First-principles data

tetragonal Sc₂NiIr₅B in I4mm / r2SCAN / atomic volume: 13.9 Å3/atom
TlHf2TaO8 in P1 / r2SCAN / atomic volume: 11.8 Å3/atom
CsBiF6 in R-3 / r2SCAN / atomic volume: 18.7 Å3/atom [measured: volume 18.78 Å³/atom (diffraction)]
rhombohedral Eu₂BN₂Br in R-3m / r2SCAN / atomic volume: 20.8 Å3/atom
cubic ordered K₀.₇₅Li₂.₂₅Bi in Pm-3m / r²SCAN+rVV10 / atomic volume: 23.0 Å3/atom
cubic Tl₃NbTe₄ in I-43m / r2SCAN / atomic volume: 36.9 Å3/atom
tetragonal Li₇O₂Br₃ in I4/mmm / PBE / atomic volume: 16.9 Å3/atom [measured: volume 14.66 Å³/atom (diffraction)]
tetragonal Ba₂Mo₅O₆N₃ in P-4m2 / r2SCAN / atomic volume: 12.6 Å3/atom
triclinic CoCrVO₇ in P1 / r2SCAN / atomic volume: 12.0 Å3/atom
rhombohedral MnBO₃ in R-3 / r²SCAN+rVV10 / atomic volume: 8.9 Å3/atom
orthorhombic Sr₄PS₂Cl in Cmmm / r2SCAN / atomic volume: 28.7 Å3/atom
hexagonal Ir₃B₂ in P6₃/mmc, NSP calculation / r2SCAN / atomic volume: 11.8 Å3/atom
orthorhombic RhO₂H in Pnnm / r²SCAN+D4 / atomic volume: 8.1 Å3/atom
triclinic (PHClF)(PCl₂F) in P1 / r²SCAN+D4 / atomic volume: 22.5 Å3/atom
monoclinic MgSe in Cm, NSP calculation / r²SCAN+rVV10 / atomic volume: 24.2 Å3/atom
orthorhombic NpCoGe₂ in Cmcm / r2SCAN / atomic volume: 17.8 Å3/atom